DFT results

Within r2SCAN meta-GGA, Cu2LuO4 (space group I4_1/a) (+2% uniaxial strain along [001]) is found to have a volume of 10.6 Å³/atom. Within r2SCAN meta-GGA, InPd2RuMg3Ge2 (space group Amm2) is found to have a volume of 16.8 Å³/atom. Al3CoTa2 (space group P6_3/mmc) was studied in mBEEF, where its volume equals 14.2 Å³/atom. Within r2SCAN meta-GGA, ZrPtGa (space group P-62m) is found to have a volume of 17.6 Å³/atom. HfZrTi2Ni4Si4 (space group Cm) (+1.6% uniaxial strain along [100]) was studied in DFT (PBEsol), where its volume equals 14.3 Å³/atom. SnInSb (space group F-43m) was studied in r2SCAN meta-GGA, where its volume equals 30.9 Å³/atom. Within DFT-LDA, CaMg5As4 (space group P-3m1) (+1% biaxial strain in the (0001) plane) is found to have a volume of 21.6 Å³/atom. Ag2W2NbTa3 (space group Pmm2) (at 6 GPa) was studied in DFT (PBEsol), where its volume equals 16.5 Å³/atom. Within DFT (PBEsol), Sn4PdRhBa2 (space group Amm2) (at 6 GPa) is found to have a volume of 24.0 Å³/atom. Within r2SCAN meta-GGA, Sn2Cu4AgNi5 (space group Cm) is found to have a volume of 12.9 Å³/atom. PtSnS4 (space group P3m1) (-2% biaxial strain in the (0001) plane) was studied in PET-OMAD-S+D3(BJ) (machine-learned potential) (remark: doubtful: it relaxed to a cell whose proportions differ from the given one's by over 8%), where its volume equals 18.5 Å³/atom. AlMn3Cr2 (space group P4/mmm) was studied in MACE-MPA-0 (machine-learned potential), where its volume equals 11.8 Å³/atom. Ti3Ag3Pd2 (space group R-3m) was studied in r2SCAN meta-GGA, where its volume equals 16.4 Å³/atom. Experiment gives C12H12O4 (C2/m) at ambient pressure a volume of 9.20 Å³/atom (293 K, diffraction). Within r2SCAN+D3(BJ), C12H12O4 (space group C2/m) (at 3 GPa) is found to have a volume of 7.5 Å³/atom. MnGaO3 (space group P63/mmc) was studied in MACE-MPA-0 (machine-learned potential), where its volume equals 11.0 Å³/atom. Ga3CuAgNi3 (space group Pmm2) was studied in PET-MAD-S 1.6 (machine-learned potential), where its volume equals 13.0 Å³/atom. Measurements on WC (P-6m2) find a volume of 10.38 Å³/atom (diffraction). hexagonal WC (space group P-6m2) was studied in HISS, where its volume equals 10.2 Å³/atom. As measured, SnSb (Fm-3m) has a volume of 28.79 Å³/atom (diffraction). SnSb (tin antimonide) (space group Pmna) was studied in r2SCAN meta-GGA, where its volume equals 28.4 Å³/atom. Within PET-OMAD-S (machine-learned potential), CaSe2 (space group C2/c) is found to have a volume of 24.7 Å³/atom. Within r2SCAN meta-GGA, Sn3In (space group I-42d) is found to have a volume of 27.4 Å³/atom. Zr2Hf2C3O (space group R-3m) (at 10 GPa) was studied in DFT (PBEsol), where its volume equals 11.8 Å³/atom. AlCd4Hf5 (space group P4/mmm) was studied in HSE06 hybrid DFT, where its volume equals 20.6 Å³/atom. Ag2SbGaTe4 (space group Fmm2) was studied in r2SCAN meta-GGA, where its volume equals 32.5 Å³/atom. Ta2HfS2Se4 (space group P3m1) was studied in r2SCAN+D3(BJ), where its volume equals 22.7 Å³/atom.